Simulation summary

Task: estimate the PBEsol+D3(BJ) result for Ga2AlAs3 (space group P63mc).
Answer: calculated E_g 0.88 eV

Task: estimate the DFT (PBEsol) result for Mo4Cr4CN7 (space group P3m1) (+2% isotropic strain within the (0001) plane) (remark: doubtful).
Answer: calculated E_g 0.00 eV

Task: estimate the PBE0@PBE result for ordered MoS0.5SeTe0.5 (space group P3m1) (+1.6% biaxial (0001) strain at constant perpendicular cell length).
Answer: calculated E_g 1.40 eV

Task: estimate the HSE06@PBE result for Tl2Ge2Cl3Br3 (space group P-4m2) (at 0.5 GPa).
Answer: calculated E_g 0.58 eV

Q: What does DFT (LDA) give for RbLiTa2O6 (space group Pmm2) (on the lattice of KLiTa2O6)?
A: The calculated E_g is 2.06 eV.

Task: estimate the GLLB-SC result for BaSrTi2O6 (space group P4/mmm).
Answer: calculated E_g 3.87 eV
Experiment gives Ba0.5Sr0.5TiO3 (alloy, Pm-3m) an optical gap of 3.2 eV (film, spin-coated at 8000 rpm on Si, annealed at 850 C, Tauc plot from reflectance).

Task: estimate the DFT (r2SCAN) result for NbP (space group I41md).
Answer: calculated E_g 0.00 eV
As measured, NbP (I41md) has a band gap of 0 eV (non-centrosymmetric tetragonal, metallic, no gap).

Task: estimate the PBE0@PBE result for ordered Cd0.25Hg0.25Zn0.5S (space group Cm) (P = 1.5 GPa).
Answer: calculated E_g 2.60 eV

Q: What does r2SCAN+rVV10 give for a 2D slab of GeBiSbTe4 (in-plane ε_xx = ε_yy = +2%)?
A: The calculated E_g is 0.34 eV.

Task: estimate the mBJ result for ordered InSb0.25As0.5P0.25 (space group P-42m).
Answer: calculated E_g 0.26 eV

Q: What does DFT (PBE) give for La2FeAlO6 (space group P4/mmm) (P = 3 GPa)?
A: The calculated E_g is 0.00 eV.

Q: What does PBEsol+D3(BJ) give for rhombohedral RbGeI3 (-1.5% isotropic strain within the (10-10) plane) (remark: doubtful: the gap is so narrow that the bands may be crossed or inverted)?
A: The calculated E_g is 0.13 eV.